Calculated properties

compound, symmetry, case, experimental value, theory, remark, result
Ti(CO3)2, P21/c, -, -, r2SCAN, -, B_0 37 GPa
Ag2MoO4, Fd-3m, -, "optical gap = 3.38 eV (the highest of five samples, the lowest being 3.30 eV, at an unstated temperature, by diffuse reflectance, on a powder)", HSE06, -, theoretical energy band gap 3.60 eV
calcium azide, Fddd, -, -, r²SCANh, -, theoretical energy band gap 4.68 eV
Pt5HgP, P4/mmm, -, -, r2SCAN, -, mean imaginary relative permittivity ε″ due to interband transitions in the 800–2500 nm range 46.4; mean absorption cross section per unit volume of a small sphere in water at wavelengths from 700 to 1350 nm 4.3 μm² per μm³; mean absorption cross section per unit volume of a small sphere in water at wavelengths from 400 to 700 nm 14.8 μm² per μm³
YSc3S6, P21/m, -, -, "HSE06, with r²SCAN's spin-orbit correction", -, theoretical photodiode band gap 1.53 eV
W2Mn3Si, P63/mmc, -, -, r2SCAN, -, net spin moment 0.00 μ_B/atom
bismuth sulfate, R-3, -, -, "r²SCAN with independent particles and HSE06's gap, at long wavelengths", -, IPA birefringence Δn(0) in the static limit 0.012; long-wavelength refractive index (IPA) 1.66
CaCu4Al8, I4/mmm, -, -, "phonons alone in r²SCAN, at 300 K", -, "electron mean free path λ at 300 K (r2SCAN, with any SOC correction) 20.3 nm; intrinsic (phonon-limited) resistivity ρ at 300 K 10.29 μΩ-cm"
FeIrBr6, C2, temperature: 300, -, r²SCAN+U+rVV10, -, "four-phonon contribution to the total scattering rate of heat-carrying phonons at 300 K (BTE, r2SCAN+U) 8.0 %; phonon mean free path at 50% cumulative lattice thermal conductivity at 300 K (BTE, r2SCAN+U) 31.7 nm"
β-silicon nitride, -, -, Si3N4 (amorphous): band gap = 5.0 eV (stoichiometric), HSE06, -, theoretical energy band gap 5.78 eV
Mn2GaPaO6, R3, -, -, "r²SCAN, with HSE06's ε∞", -, highest Γ-point phonon frequency including LO–TO splitting 655 cm⁻¹
Sr2Bi2S5, P-3m1, -, -, r²SCAN+rVV10, -, shear modulus of elasticity 25 GPa; E-modulus 61 GPa
Ba4ZrO6(11-20) surface, R-3c, -, -, r2SCAN, -, γ_surf 0.65 J m-2
Zn3InAlO6, R3m, -, -, Boltzmann equation in r²SCAN, -, "Wigner coherence term as a fraction of the total lattice thermal conductivity at 300 K (r2SCAN, Boltzmann transport) 0.89 %; κ_L,max/κ_L,min at 300 K (r2SCAN, BTE) 2.04; lowest directional κ_L at 300 K (r2SCAN) 15.0 W m⁻¹ K⁻¹; ⟨Γ/ω⟩ (phonon BTE, r2SCAN, 300 K) 1.02 %; orientation-averaged phonon thermal conductivity at 300 K from r²SCAN Boltzmann transport calculations 25.37 W m⁻¹ K⁻¹"
Mg4VO5, R-3m, -, -, r²SCANh, -, theoretical E_g (direct) 3.32 eV; theoretical density 4.06 g/cm3; E_hull (compound itself excluded from the hull) -4 meV atom⁻¹
Ca2WO5, P21/c, -, -, HSE06, -, theoretical energy band gap 4.22 eV
PaSc3Pd12, P4/mmm, -, -, "Eliashberg theory (on r²SCAN's linear response, with PBEsol's spin-orbit correction)", -, "Sommerfeld constant from r2SCAN with any spin-orbit coupling correction included 11.35 mJ/(mol K²); anisotropic Eliashberg T_c (r2SCAN, with any spin-orbit correction) 0.0 K; electron-phonon coupling constant λ 0.10; superconducting transition temperature from isotropic Eliashberg theory 0.0 K; λ_ep⟨(ħω)²⟩ in r²SCAN, including any correction for spin–orbit coupling 40 meV²; ω_log (r2SCAN, with any SOC correction) 17.9 meV"
MnNiSi2(001) surface, P21, -, -, r2SCAN, -, γ_surf 1.67 J m-2
Cd2P3Cl, C2/c, -, -, HSE06, -, "lattice contribution to the a-axis thermal conductivity at 300 K (HSE06 + BTE) 2.60 W m⁻¹ K⁻¹; lattice thermal conductivity along the b axis at 300 K from the Boltzmann transport equation with HSE06 1.82 W m⁻¹ K⁻¹; lattice thermal conductivity along the c axis at 300 K (BTE, HSE06) 2.88 W m⁻¹ K⁻¹; MFP below which phonons contribute 50% of κ_lat at 300 K (HSE06, BTE) 53.5 nm; average isotopically pure lattice thermal conductivity at 300 K (BTE, HSE06) 2.41 W m⁻¹ K⁻¹; τ_4ph⁻¹/τ_tot⁻¹ for heat-carrying phonons at T = 300 K (HSE06, Boltzmann equation) 20.9 %"
Zr3Ru, P4/mmm, -, -, "a learned potential, harmonic, on a structure that the potential relaxed and DFT didn't", -, "lowest zone-center optical phonon frequency (MLIP, imaginary shown as negative) 112 cm⁻¹; highest Γ-point phonon frequency without LO-TO splitting (machine-learning potential) 215 cm⁻¹; lowest phonon frequency at cell-doubling wavevectors from a machine-learning potential (negative if imaginary) 60 cm⁻¹; frequency of the most unstable phonon mode with a machine-learned interatomic potential (negative, or 0 if all modes are stable) 0 cm⁻¹; highest phonon wavenumber calculated with a machine-learning force field 228 cm⁻¹; average phonon frequency from a machine-learning interatomic potential 150 cm⁻¹"
BaIn2As2, P63/mmc, -, -, r²SCAN+rVV10, -, net spin moment 0.00 μ_B/atom
CsAuSiS3, C2/m, -, -, r²SCAN+rVV10, -, B_0 16 GPa
Ca2ScMn6Si6, I4/mmm, -, -, "r²SCAN, for the best-conducting or the mean polarisation", above a zero of ε1 at 0.52 eV that is too damped to count, lowest plasmon energy for the electric field along the most conductive direction or averaged over directions 16.33 eV
Cd2SnSe4, I-4, -, -, r²SCAN+rVV10, -, B_0 35 GPa